According to r2SCAN+D4, AlB₃N₄ (Imm2) has a calculated VBM–CBM gap of 2.85 eV. At the DFT-PBEsol level, Ga5As4Sb (Imm2) (+1.5% biaxial strain in the (010) plane, other dimensions held) shows a calculated VBM–CBM gap of 0.00 eV. According to HSE06@PBE, a 2D slab of yttrium(III) telluride has a calculated VBM–CBM gap of 1.95 eV. According to HSE06@PBE, rock-salt NaCl (Fm-3m) (at 2 GPa) has a calculated VBM–CBM gap of 6.79 eV. Measurements on NaCl (NaCl structure, Fm-3m) at ambient pressure find a band gap of 8.5 eV (approximate value). According to HSE06@PBE, Bi2O2Se (I4/mmm) (-4.5% uniaxial strain along [001], other dimensions held) has a calculated VBM–CBM gap of 0.99 eV. According to DFT-PBE, Zr3Si3N8 (R3) has a calculated VBM–CBM gap of 2.44 eV. At the HSEsol level, a 2D slab of Y₂Sb₄Te₉ (in the unit cell of Bi₂Sb₄Te₉) shows a calculated VBM–CBM gap of 1.41 eV. At the PBEsol0 level, Al₂GeSiO₇ (Cm) shows a calculated VBM–CBM gap of 5.99 eV. At the hybrid DFT (HSE06) level, WMoSeSTe₂ (P3m1) (uniaxial strain ∥ [11-20]: +1.6%, transverse dimensions constant) shows a calculated VBM–CBM gap of 0.90 eV. At the mBJ level, NaNbSeS (P-6m2) (-0.75% uniaxial strain parallel to [0001]) shows a calculated VBM–CBM gap of 0.72 eV. At the HSE06@PBE level, CdSn₃Zn₂O₆ (P4mm) shows a calculated VBM–CBM gap of 1.45 eV. According to GW (G0W0 from PBE), disilicon dinitride oxide (Cmc2₁) ((001) biaxial strain, ε = -1%) has a calculated VBM–CBM gap of 7.27 eV. According to WC, MgZnO₂ (P3m1) has a calculated VBM–CBM gap of 2.27 eV. Experiment gives MgZnO2 (alloy, P63mc) a band gap of 4.5 eV (film). According to HSEsol, HfZrGe₂O₈ (C2/m) has a calculated VBM–CBM gap of 3.53 eV. According to DFT-PBEsol, WTiRu₂O₈ (P2/m) (-1.5% uniaxial strain parallel to [001]) has a calculated VBM–CBM gap of 0.00 eV. According to HSE06@PBE, BaGa₂Si₂O₈ (P-3) has a calculated VBM–CBM gap of 6.10 eV. At the hybrid DFT (HSE06) level, Mo₂Se₃Te (P3m1) (P3m1 site ordering, fraction of unlike pairs = 24%) shows a calculated VBM–CBM gap of 1.02 eV. Experimentally, Mo2Se3Te (alloy, P63/mmc) has an optical gap of 1.42 eV (1 layer, photoluminescence peak). According to hybrid DFT (HSE06), LaYSc₂O₆ (P3m1) has a calculated VBM–CBM gap of 4.97 eV. According to DFT (r2SCAN), K2NaScF6 (I4/mmm) has a calculated VBM–CBM gap of 7.61 eV. According to AM05, InPbSi (P63/mmc) has a calculated VBM–CBM gap of 0.00 eV. At the DFT (LDA) level, Ru3NiGeSi3 (Pm) (on the lattice of Pt3NiGeSi3) shows a calculated VBM–CBM gap of 0.00 eV. At the DFT (LDA) level, InB₃N₄ (Imm2) (P = 3 GPa) shows a calculated VBM–CBM gap of 0.64 eV. At the DFT (r2SCAN) level, LaAlO3 (I4/mcm) (+4.5% shear strain between [110] and [001]) shows a calculated VBM–CBM gap of 4.14 eV. Measurements on unstrained LaAlO3 (R-3c) find a band gap of 5.6 eV (single crystal, optical measurement). At the DFT (LDA) level, zirconium dioxide (P4₂/nmc) (P = 3 GPa) shows a calculated VBM–CBM gap of 3.95 eV. When ZrO2 (tetragonal, P42/nmc) at ambient pressure is measured, the band gap is 5.8 eV. According to DFT (r2SCAN), ZrNb₄VN₆ (P3m1) (P = 12 GPa) has a calculated VBM–CBM gap of 0.00 eV. At the HSE06@PBE level, α-germanium nitride (under biaxial strain of +2% in the (0001) plane, other dimensions fixed) shows a calculated VBM–CBM gap of 3.14 eV. According to AM05, Zn3Sn (I4/mmm) has a calculated VBM–CBM gap of 0.00 eV. At the hybrid DFT (HSE06) level, PTO (P6₃/mmc) shows a calculated VBM–CBM gap of 3.18 eV. According to HSE06@PBE, GeSi₂ (P-3m1) ((0001) biaxial strain, ε = +1%) has a calculated VBM–CBM gap of 1.04 eV. At the DFT (r2SCAN) level, LaPd₂Al₃ (P6/mmm) shows a calculated VBM–CBM gap of 0.00 eV. When it is measured, the band gap is 0 eV (a metal, no gap). At the DFT-PBE level, La₂FeAlO₆ (R-3) ((0001) biaxial strain, ε = +0.75%) (remark: not the ground state) shows a calculated VBM–CBM gap of 0.71 eV. According to PBE+D3(BJ), tellurium (Pm-3m) (initial symmetry R-3m) has a calculated VBM–CBM gap of 0.00 eV. As measured, Te (P3121) has a band gap of 0.33 eV.